Computed values

Calculations on ZrY$_2$O$_5$ in #15 with DFT-HSE06 yield a computed E$_{gap}$ of 4.87 eV.
With r2SCAN+rVV10, we obtain for a neutral Cd vacancy in Cd3BeTe4 in I-42m a M$_{tot}$(with vacancy) − M$_{tot}$(pristine) of 0.00 Bohr magnetons.
Calculations on RuZrSi (10-11) in #189 with DFT-PBEsol yield a surface formation energy of 2.55 J/m2.
With DFT-r2SCAN, we obtain for NbTi$_3$C in #12 a heat of formation of -0.35 eV atom⁻¹.
With DFT-HSE06, we obtain for Sr$_2$B$_2$O$_5$ in #14 a computed E$_g$ (direct) of 6.09 eV and a computed band gap with SOC of 6.09 eV.
When ZnAg2SiS4 (Pc) is measured, the band gap is 3.28 eV (monoclinic, direct). With DD-r2SCANH with spin-orbit coupling, we obtain for wurtz-kesterite ZnAg$_2$SiS$_4$ a computed E$_{gap}$ of 3.38 eV.
Calculations on In$_4$Pt$_3$ in #166 with DFT-r2SCAN yield a modulus of elasticity in shear of 21 GPa and an elastic modulus of 59 GPa.
Calculations on the (111) surface of Pr3CoC4 in C2/m (no spin) with DFT-r2SCAN yield an electron work function of 2.82 eV.
With DFT-r2SCAN, we obtain for Al$_7$Cu$_2$Y$_3$ (0001) in #166 a surface formation energy of 1.54 J/m2.
When MgTe (F-43m) is measured, the band gap is 3.5 eV (quoted in the Experimental column of Table 1). With DFT-HSE06, we obtain for MgTe in #216 a computed E$_{gap}$ of 3.26 eV.
As measured, ZrLi2O3 (C2/c) has a smallest direct gap of 5.5 eV (powder, UV-vis diffuse reflectance). Calculations on monoclinic ZrLi$_2$O$_3$ in #15 with DFT-HSE06 yield a computed E$_{gap}$ of 5.50 eV.
Calculations on Y2FeGe4 in Amm2 with DFT-r2SCAN yield an average energy of a set of vacancies of 0.88 eV.
With DFT-r2SCAN, we obtain for Cu$_3$KSb$_2$ (001) in #12 an electron work function of 2.49 eV.
With r2SCAN+D4, we obtain for YB in R-3m a density ρ of 4.85 g/cc, a signed distance to the hull of all other phases (positive above) of 67 meV per atom and an electronic DOS g(E$_F$) of 0.83 per eV per atom.
When BaLiSb (P63/mmc) is measured, the volume is 31.22 Å³/atom (293 K, diffraction). With r2SCAN+rVV10, we obtain for BaLiSb in #194 an average volume per atom of 31.7 Å³ per atom.
With r2SCAN+rVV10, we obtain for La2Si3O9 in P63/m a compression modulus of 64 GPa.